rock salt PbSe, at p = 0.5 GPa; PBE; V/N: 29.6 Å^3/atom [lab value: PbSe (Fm-3m) at ambient pressure: volume = 28.45 Å³/atom (120 K, diffraction)]
orthorhombic AlAs₂In₂Sb (space group Imm2), -1.2% biaxial strain parallel to (010); PET-OMat-S (machine-learned potential); V/N: 29.2 Å^3/atom
orthorhombic Cd₂SSe (space group Pmn2₁); r²SCAN; V/N: 27.1 Å^3/atom
CuS (space group P42/mmc); MACE-MPA-0 (machine-learned potential); V/N: 18.0 Å^3/atom [lab value: CuS (P63/mmc): volume = 17.01 Å³/atom (diffraction)]
BaCaZr2O6 (space group P4/mmm); MACE-MPA-0+D3(BJ) (machine-learned potential); V/N: 14.7 Å^3/atom
trigonal CuFe₈Ni₃ (space group P3̄m1); PBEsol; V/N: 11.1 Å^3/atom
orthorhombic O₆Si₂Ti (space group C222), +1.5% biaxial strain parallel to (001); r²SCAN; V/N: 15.8 Å^3/atom
rhombohedral AlGa₂InSe₆ (space group R3), -1% [0001] uniaxial strain; PET-MAD-S 1.6 (machine-learned potential); V/N: 22.2 Å^3/atom
wurtzite AsIn (space group P6₃mc); LDA; V/N: 27.6 Å^3/atom [lab value: AsIn (F-43m): volume = 27.79 Å³/atom (diffraction)]
tetragonal HgPb₄Pd (space group I422); optB88-vdW; V/N: 27.2 Å^3/atom
tetragonal FH₂Y (space group P4/mmm), at p = 1.5 GPa; PBE; V/N: 19.2 Å^3/atom
trigonal Au₃CuSn₄ (space group P3̄m1), -1% biaxial strain parallel to (0001); PBE; V/N: 22.3 Å^3/atom
trigonal AlGaN₃Sc (space group P3m1); PBEsol; V/N: 9.7 Å^3/atom
tetragonal FeLaO₆Sc₂ (space group I4̄2m); PBEsol (remark: not the ground state); V/N: 12.0 Å^3/atom
orthorhombic Al₂N₅Sc₃ (space group Immm), -1% biaxial strain parallel to (001); PBEsol; V/N: 10.0 Å^3/atom
orthorhombic Ga₂In₂P₃Sb (space group Amm2); vdW-DF-cx; V/N: 25.5 Å^3/atom
monoclinic AlGa₂GdO₆ (space group Cm); PBEsol; V/N: 11.9 Å^3/atom
hexagonal close-packed Rh, -0.5% [0001] uniaxial strain; PBE; V/N: 14.1 Å^3/atom [lab value: unstrained Rh (Fm-3m): volume = 13.75 Å³/atom (diffraction)]
Hf2Ta3WC6 (space group Cm), +1% biaxial strain in the (001) plane; PBE; V/N: 11.6 Å^3/atom
Ti2TaWN4 (space group P3m1), +3% biaxial strain in the (0001) plane; PBEsol; V/N: 10.5 Å^3/atom
tetragonal CuMo (space group P4/mmm); PBE; V/N: 13.9 Å^3/atom
monoclinic AlGaLu₂O₆ (space group C2/m); MACE-MPA-0 (machine-learned potential); V/N: 11.2 Å^3/atom
trigonal Al₂CaSi₂ (space group P3̄m1), +2% biaxial strain parallel to (0001); PBEsol+D3; V/N: 20.9 Å^3/atom [lab value: unstrained Al2CaSi2 (P-3m1): volume = 21.11 Å³/atom (diffraction)]
α-MoSi2 (space group I4/mmm); revPBE; V/N: 13.7 Å^3/atom [lab value: volume = 13.42 Å³/atom (diffraction)]